Calculated properties

| formula | symmetry | case | expt. | functional | remark | result |
|---|---|---|---|---|---|---|
| Cu4O3 | I41/amd | - | ordered moment 0.46 μB (for Cu, on Cu²⁺, the only magnetic site, by neutron diffraction, on a natural single crystal) | r²SCAN+SOC | - | mean density of states in a window of roughly ±0.4 eV centred on EF 0.190 states/eV per atom; maximum local spin moment 0.585 μB; largest single-atom μ_orb (magnitude) 0.023 μB |
| SrAu3Ag2 | P6/mmm, No. 191 | neutral Sr-site vacancy, cell size N_atoms = 36 | - | rev-vdW-DF2 | doubtful | mean density of states in a window of roughly ±0.4 eV centred on EF 0.340 states/eV per atom |
| Ta3WC4 | C2/m, No. 12 | - | - | HSE06 | - | mean density of states in a window of roughly ±0.4 eV centred on EF 0.287 states/eV per atom |
| CoNi3GeSi3 | R3 | - | - | PBEsol | - | mean density of states in a window of roughly ±0.4 eV centred on EF 0.369 states/eV per atom |
| CaPd2P2 | P2/m, No. 10 | neutral interstitial B atom, cell size N_atoms = 30 | - | MS1 | - | mean density of states in a window of roughly ±0.4 eV centred on EF 0.299 states/eV per atom |
| Si4CGe3 | P-4m2 | neutral Ge vacancy (site 1 of 2), 64-atom cell | - | GFN1-xTB (tight binding) | - | mean density of states in a window of roughly ±0.4 eV centred on EF 0.090 states/eV per atom |
| La3Sb | Pm-3m | Si substituting for Sb, 1 in 8 | - | SG4 | - | mean density of states in a window of roughly ±0.4 eV centred on EF 1.183 states/eV per atom |
| SrAu3Sn2 | C2/m, No. 12 | - | - | HISS | - | mean density of states in a window of roughly ±0.4 eV centred on EF 0.253 states/eV per atom |
| Ni6InSn | P-6m2, No. 187 | neutral In-on-Ni antisite defect (site 1 of 2), cell size N_atoms = 24 | - | r2SCAN | - | mean density of states in a window of roughly ±0.4 eV centred on EF 0.716 states/eV per atom |
| TiNbO4 | I41md, No. 109 | - | - | HSE06 | - | mean density of states in a window of roughly ±0.4 eV centred on EF 0.474 states/eV per atom |
| CaLaY2Ru | P4/mmm, No. 123 | neutral Y-site vacancy (site 1 of 2), cell size N_atoms = 30 | - | HSE06 | - | mean density of states in a window of roughly ±0.4 eV centred on EF 0.775 states/eV per atom |
| Ta2Mo | P-3m1, No. 164 | - | - | r2SCAN | - | mean density of states in a window of roughly ±0.4 eV centred on EF 0.947 states/eV per atom |